## BaMgIn2Ge [#44]
PBEsol results
unit-cell edge length a: 4.726 angstrom
unit-cell parameter b: 4.739 angstrom
lattice constant c: 11.93 angstrom
crystal density: 5.767 g/cm³
mean nearest-neighbour distance: 2.938 angstrom

## LN-type ZnSnO3, +3% axial strain in the [1-100] direction
r2SCAN results
unit-cell edge length a: 5.375 angstrom
lattice constant c: 13.90 angstrom
crystal density: 6.788 g/cm³
mean nearest-neighbour distance: 2.005 angstrom
shortest Sn nearest-neighbour distance: 2.032 angstrom
first-shell Sn bond distance (max.): 2.129 angstrom
observed: unstrained ZnSnO3 (R3c): a = 5.262, c = 14.003 Å (powder)

## SrCaPt3Zn [#160], at 15 gigapascals
r2SCAN results
unit-cell edge length a: 5.446 angstrom
lattice constant c: 12.09 angstrom
crystal density: 12.49 g/cm³
mean nearest-neighbour distance: 2.694 angstrom
shortest Pt nearest-neighbour distance: 2.553 angstrom
first-shell Pt bond distance (max.): 3.119 angstrom

## ScPt2In [#123]
PBEsol results
unit-cell edge length a: 3.435 angstrom
lattice constant c: 5.865 angstrom
crystal density: 13.20 g/cm³
mean nearest-neighbour distance: 2.834 angstrom

## BCl3 [#176]
HSE06+D3 results
unit-cell edge length a: 6.255 angstrom
lattice constant c: 6.827 angstrom
crystal density: 1.682 g/cm³
mean nearest-neighbour distance: 1.733 angstrom
shortest B nearest-neighbour distance: 1.733 angstrom
first-shell B bond distance (max.): 1.733 angstrom
observed: a = 6.14, c = 6.603 Å (BCl3 type, 90 K); BCl3 (hexagonal, P63): density 1.8 g/cm³ (calculated from crystal structure)

## AlB2P3 [P3m1], +0.75% uniaxial strain along [0001]
HSE06 results
unit-cell edge length a: 3.389 angstrom
lattice constant c: 8.658 angstrom
crystal density: 2.729 g/cm³
mean nearest-neighbour distance: 2.030 angstrom
shortest Al nearest-neighbour distance: 2.230 angstrom
first-shell Al bond distance (max.): 2.389 angstrom

## SiGeN2O [#1], +0.75% (001) biaxial strain
HSE06 results
unit-cell edge length a: 5.325 angstrom
unit-cell parameter b: 5.502 angstrom
lattice constant c: 5.680 angstrom
crystal density: 3.880 g/cm³
mean nearest-neighbour distance: 1.704 angstrom
shortest Si nearest-neighbour distance: 1.637 angstrom

## LaTlSTe [#160]
HSE06 results
unit-cell edge length a: 4.461 angstrom
lattice constant c: 23.65 angstrom
crystal density: 6.146 g/cm³
mean nearest-neighbour distance: 3.084 angstrom
mean nearest-neighbour (NN) distance of tellurium for a coordination number of 6: 3.298 angstrom

## TaAu5 [#12], at 3 gigapascals
r2SCAN results
unit-cell edge length a: 12.27 angstrom
unit-cell parameter b: 2.864 angstrom
lattice constant c: 6.107 angstrom
crystal density: 18.65 g/cm³
mean nearest-neighbour distance: 2.832 angstrom
shortest Au nearest-neighbour distance: 2.815 angstrom

## Sn2Ge3C [P3m1]
r2SCAN results
unit-cell edge length a: 3.966 angstrom
lattice constant c: 9.888 angstrom
crystal density: 5.761 g/cm³
mean nearest-neighbour distance: 2.296 angstrom
shortest Ge nearest-neighbour distance: 1.998 angstrom
first-shell Ge bond distance (max.): 2.549 angstrom

## Sr4GeS5 [#79], at 2 gigapascals
r2SCAN results
unit-cell edge length a: 9.298 angstrom
lattice constant c: 5.930 angstrom
crystal density: 3.780 g/cm³
mean nearest-neighbour distance: 2.799 angstrom

## BeTe [#136], -1% axial strain in the [110] direction
r2SCAN results
unit-cell edge length a: 6.863 angstrom
lattice constant c: 4.020 angstrom
crystal density: 4.793 g/cm³
mean nearest-neighbour distance: 2.427 angstrom
shortest Be nearest-neighbour distance: 2.425 angstrom
first-shell Be bond distance (max.): 2.475 angstrom
observed: unstrained BeTe (F-43m): density 5.09 g/cm³